DFT results

- orthorhombic Hf1 Mo1 Nb2 [#71]: r2SCAN G 57.2 GPa, elastic modulus (E) 154 GPa, transverse contraction ratio 0.35, mass per unit volume 10.5 g cm⁻³, bulk modulus −V(∂P/∂V) 167 GPa, universal anisotropy index (5G_V/GR + KV/KR − 6) 0.80
- Y5Mg4Ag [P4/mmm]: r2SCAN G 25.1 GPa, elastic modulus (E) 64.0 GPa, transverse contraction ratio 0.28, mass per unit volume 4.02 g cm⁻³, bulk modulus −V(∂P/∂V) 47.6 GPa, universal anisotropy index (5G_V/GR + KV/KR − 6) 1.7
- orthorhombic Mg1 N1 Y3 [#65]: r2SCAN G 46.0 GPa, elastic modulus (E) 113 GPa, transverse contraction ratio 0.23, mass per unit volume 4.31 g cm⁻³, bulk modulus −V(∂P/∂V) 68.4 GPa, universal anisotropy index (5G_V/GR + KV/KR − 6) 0.55
- rhombohedral Bi1 Cu1 F6 [#148]: r2SCAN G 20.4 GPa, elastic modulus (E) 44.3 GPa, transverse contraction ratio 0.08, mass per unit volume 5.60 g cm⁻³, bulk modulus −V(∂P/∂V) 14.1 GPa, universal anisotropy index (5G_V/GR + KV/KR − 6) 6.1
- Hf2TiPd3 [Cmmm]: r2SCAN G 29.0 GPa, elastic modulus (E) 81.6 GPa, transverse contraction ratio 0.41, mass per unit volume 11.4 g cm⁻³, bulk modulus −V(∂P/∂V) 146 GPa, universal anisotropy index (5G_V/GR + KV/KR − 6) 2.5
- Au4InSn2Bi [I4/mmm]: r2SCAN G 11.4 GPa, elastic modulus (E) 32.7 GPa, transverse contraction ratio 0.43, mass per unit volume 11.8 g cm⁻³, bulk modulus −V(∂P/∂V) 79.0 GPa, universal anisotropy index (5G_V/GR + KV/KR − 6) 83
- tetragonal O9 Sr2 Ta5 [#123]: r2SCAN G 120 GPa, elastic modulus (E) 304 GPa, transverse contraction ratio 0.26, mass per unit volume 9.86 g cm⁻³, bulk modulus −V(∂P/∂V) 212 GPa, universal anisotropy index (5G_V/GR + KV/KR − 6) 0.43
- tetragonal Ga1 Pt2 Sc1 Sr1 [#119]: r2SCAN G 28.6 GPa, elastic modulus (E) 78.0 GPa, transverse contraction ratio 0.37, mass per unit volume 9.26 g cm⁻³, bulk modulus −V(∂P/∂V) 95.8 GPa, universal anisotropy index (5G_V/GR + KV/KR − 6) 0.39
- orthorhombic Ba1 Ca1 Pb1 [#62]: r2SCAN G 18.6 GPa, elastic modulus (E) 45.6 GPa, transverse contraction ratio 0.23, mass per unit volume 5.47 g cm⁻³, bulk modulus −V(∂P/∂V) 27.5 GPa, universal anisotropy index (5G_V/GR + KV/KR − 6) 0.32
- monoclinic Ni4 P16 W1 [#15]: r2SCAN G 90.4 GPa, elastic modulus (E) 223 GPa, transverse contraction ratio 0.23, mass per unit volume 4.99 g cm⁻³, bulk modulus −V(∂P/∂V) 139 GPa, universal anisotropy index (5G_V/GR + KV/KR − 6) 0.08
- tetragonal ordered TiMnFeGa₀.₅Al₀.₅ [#115]: r2SCAN G 64.0 GPa, elastic modulus (E) 160 GPa, transverse contraction ratio 0.25, mass per unit volume 6.27 g cm⁻³, bulk modulus −V(∂P/∂V) 109 GPa, universal anisotropy index (5G_V/GR + KV/KR − 6) 1.4
- La2Ag2Zn3 [C2/m]: r2SCAN G 19.7 GPa, elastic modulus (E) 53.4 GPa, transverse contraction ratio 0.36, mass per unit volume 7.48 g cm⁻³, bulk modulus −V(∂P/∂V) 57.6 GPa, universal anisotropy index (5G_V/GR + KV/KR − 6) 2.2
- orthorhombic B6 Nb1 Ti4 [#65]: r2SCAN G 215 GPa, elastic modulus (E) 494 GPa, transverse contraction ratio 0.15, mass per unit volume 5.18 g cm⁻³, bulk modulus −V(∂P/∂V) 235 GPa, universal anisotropy index (5G_V/GR + KV/KR − 6) 0.13
- DyRuSi [Pnma]: r2SCAN G 57.1 GPa, elastic modulus (E) 151 GPa, transverse contraction ratio 0.32, mass per unit volume 9.12 g cm⁻³, bulk modulus −V(∂P/∂V) 141 GPa, universal anisotropy index (5G_V/GR + KV/KR − 6) 0.69
- MgTiTeO6 [P-31c]: r2SCAN G 67.8 GPa, elastic modulus (E) 173 GPa, transverse contraction ratio 0.28, mass per unit volume 4.88 g cm⁻³, bulk modulus −V(∂P/∂V) 121 GPa, universal anisotropy index (5G_V/GR + KV/KR − 6) 0.49
- monoclinic B5 H2 Li1 O9 [#14]: r2SCAN G 16.5 GPa, elastic modulus (E) 41.8 GPa, transverse contraction ratio 0.27, mass per unit volume 2.03 g cm⁻³, bulk modulus −V(∂P/∂V) 25.1 GPa, universal anisotropy index (5G_V/GR + KV/KR − 6) 7.2
- tetragonal In1 Ni8 [#139]: r2SCAN G 84.5 GPa, elastic modulus (E) 221 GPa, transverse contraction ratio 0.31, mass per unit volume 9.40 g cm⁻³, bulk modulus −V(∂P/∂V) 192 GPa, universal anisotropy index (5G_V/GR + KV/KR − 6) 0.85
- HgSnBi2 [R-3m]: r2SCAN+rVV10 G 17.7 GPa, elastic modulus (E) 48.0 GPa, transverse contraction ratio 0.35, mass per unit volume 10.3 g cm⁻³, bulk modulus −V(∂P/∂V) 54.7 GPa, universal anisotropy index (5G_V/GR + KV/KR − 6) 5.4
- tetragonal Cs1 Ga3 [#119]: r2SCAN G 30.8 GPa, elastic modulus (E) 71.7 GPa, transverse contraction ratio 0.16, mass per unit volume 5.46 g cm⁻³, bulk modulus −V(∂P/∂V) 35.6 GPa, universal anisotropy index (5G_V/GR + KV/KR − 6) 0.42
- monoclinic Ce1 K2 O8 P2 [#14]: r2SCAN G 36.1 GPa, elastic modulus (E) 89.3 GPa, transverse contraction ratio 0.24, mass per unit volume 3.82 g cm⁻³, bulk modulus −V(∂P/∂V) 55.3 GPa, universal anisotropy index (5G_V/GR + KV/KR − 6) 0.38 [expt.: bulk modulus 52 GPa (monoclinic, high-pressure powder XRD)]
- tetragonal Ge1 Pd5 Si1 [#123]: r2SCAN G 67.5 GPa, elastic modulus (E) 180 GPa, transverse contraction ratio 0.33, mass per unit volume 10 g cm⁻³, bulk modulus −V(∂P/∂V) 178 GPa, universal anisotropy index (5G_V/GR + KV/KR − 6) 0.40
- tetragonal Au4 Y5 Zn1 [#123]: r2SCAN G 35.5 GPa, elastic modulus (E) 93.9 GPa, transverse contraction ratio 0.32, mass per unit volume 9.39 g cm⁻³, bulk modulus −V(∂P/∂V) 87.3 GPa, universal anisotropy index (5G_V/GR + KV/KR − 6) 0.05
- CaLaMgGa [F-43m]: r2SCAN G 26.1 GPa, elastic modulus (E) 64.2 GPa, transverse contraction ratio 0.23, mass per unit volume 4.07 g cm⁻³, bulk modulus −V(∂P/∂V) 39.8 GPa, universal anisotropy index (5G_V/GR + KV/KR − 6) 0.93
- tetragonal magnesium thiogallate (MgGa₂S₄) [#111]: r2SCAN G 25.7 GPa, elastic modulus (E) 66.0 GPa, transverse contraction ratio 0.28, mass per unit volume 3.15 g cm⁻³, bulk modulus −V(∂P/∂V) 50.2 GPa, universal anisotropy index (5G_V/GR + KV/KR − 6) 1.6
- tetragonal Ir2 Nd1 Si2 [#129]: r2SCAN G 73.1 GPa, elastic modulus (E) 194 GPa, transverse contraction ratio 0.33, mass per unit volume 11.3 g cm⁻³, bulk modulus −V(∂P/∂V) 186 GPa, universal anisotropy index (5G_V/GR + KV/KR − 6) 0.08
- tetragonal Al5 Hf1 Rh1 [#123]: r2SCAN G 76.6 GPa, elastic modulus (E) 191 GPa, transverse contraction ratio 0.25, mass per unit volume 5.93 g cm⁻³, bulk modulus −V(∂P/∂V) 125 GPa, universal anisotropy index (5G_V/GR + KV/KR − 6) 0.12
- HfZrFe4 [F-43m]: r2SCAN G 90.7 GPa, elastic modulus (E) 225 GPa, transverse contraction ratio 0.24, mass per unit volume 9.29 g cm⁻³, bulk modulus −V(∂P/∂V) 144 GPa, universal anisotropy index (5G_V/GR + KV/KR − 6) 0.11
- orthorhombic Cr1 F7 Na2 Ni1 [#74]: r2SCAN+U G 37.4 GPa, elastic modulus (E) 94.8 GPa, transverse contraction ratio 0.27, mass per unit volume 3.55 g cm⁻³, bulk modulus −V(∂P/∂V) 67.5 GPa, universal anisotropy index (5G_V/GR + KV/KR − 6) 0.16
- hexagonal N2 P1 Ti3 [#194]: r2SCAN G 134 GPa, elastic modulus (E) 337 GPa, transverse contraction ratio 0.26, mass per unit volume 5.01 g cm⁻³, bulk modulus −V(∂P/∂V) 228 GPa, universal anisotropy index (5G_V/GR + KV/KR − 6) 0.23
- LaBiCu2O2S2 [P4mm]: r2SCAN G 36.3 GPa, elastic modulus (E) 95.8 GPa, transverse contraction ratio 0.32, mass per unit volume 7.18 g cm⁻³, bulk modulus −V(∂P/∂V) 86.6 GPa, universal anisotropy index (5G_V/GR + KV/KR − 6) 0.56
- tetragonal Ag2 Cd1 Se4 Si1 [#121]: r2SCAN+rVV10 G 12.7 GPa, elastic modulus (E) 35.6 GPa, transverse contraction ratio 0.40, mass per unit volume 5.52 g cm⁻³, bulk modulus −V(∂P/∂V) 57.5 GPa, universal anisotropy index (5G_V/GR + KV/KR − 6) 0.48
- tetragonal Bi1 La2 Pt2 [#127]: r2SCAN+rVV10 G 27.8 GPa, elastic modulus (E) 75.8 GPa, transverse contraction ratio 0.36, mass per unit volume 11.6 g cm⁻³, bulk modulus −V(∂P/∂V) 91.5 GPa, universal anisotropy index (5G_V/GR + KV/KR − 6) 0.20